Computed values

| compound | space group | case | measured | functional | remark | result |
|---|---|---|---|---|---|---|
| cubic Co$_3$PtSi$_8$ | Pm$\bar{3}$m | - | - | r²SCAN-L | - | heat of formation -0.32 eV atom⁻¹ |
| orthorhombic magnesium orthovanadate (Mg$_3$V$_2$O$_8$) | Cmce | under biaxial strain of +0.5% in the (001) plane | - | DFT (r2SCAN) | - | lowest ω$_{opt}$(Γ) (< 0 if imaginary) 144.4 1/cm; mean clamped-ion dielectric constant 3.551; direction-averaged n(0) 1.884 |
| trigonal AgCu$_3$Pt$_2$ | P3m1 | - | - | DFT (r2SCAN) | - | heat of formation -0.08 eV atom⁻¹ |
| orthorhombic magnesium orthosilicate (Mg$_2$SiO$_4$) | Cmc2$_1$ | 10 GPa | Mg2SiO4 (Pnma) at ambient pressure: volume 10.34 Å³/atom (296 K, diffraction) | hybrid DFT (HSE06) | - | V/N 8.2 Å³ per atom |
| theta-aluminum oxide | - | - | Al2O3 (corundum, R-3c): highest zone-centre phonon 751 cm⁻¹ (ceramic, Raman backscattering) | DFT (PBEsol) | without LO-TO splitting | maximum zone-center phonon frequency (no LO-TO splitting) 819 1/cm |
| orthorhombic BaRaSe$_2$ | Pmmm | 3/3 superlattice | - | DFT (r2SCAN) | - | mean clamped-ion dielectric constant 4.681; direction-averaged n(0) 2.163 |
| cubic CaAuCu$_4$ | F$\bar{4}$3m | - | - | DFT (PBEsol) | - | heat of formation -0.20 eV atom⁻¹ |
| orthorhombic V$_3$Mn | Cmmm | - | - | PET-OMat-S (machine-learned potential) | - | lowest ω$_{opt}$(Γ) (< 0 if imaginary) 128.2 1/cm |